Computed values

CuCd2GaTe4 (space group I-42m); HSE06+D3; cell volume per atom 30 Å3/atom
NaCl-type InTe; r2SCAN+rVV10; cell volume per atom 30 Å3/atom; vs observed: volume 29.22 Å³/atom (diffraction)
triclinic Na17Li3H2(CH3)2(CN2)8 (space group #1); r2SCAN+rVV10; cell volume per atom 12 Å3/atom
cubic Co7NiSi16 (space group #225); r2SCAN; cell volume per atom 13 Å3/atom
rhombohedral KLa4In2N3 (space group #166); PBEsol; cell volume per atom 24 Å3/atom
monoclinic YPaO4 (space group #12); HSEsol; cell volume per atom 13 Å3/atom
orthorhombic LiCrSiO4 (space group #63); r2SCAN+U; cell volume per atom 9 Å3/atom
K2InAlSe4 (space group I-42m); r2SCAN+rVV10; cell volume per atom 27 Å3/atom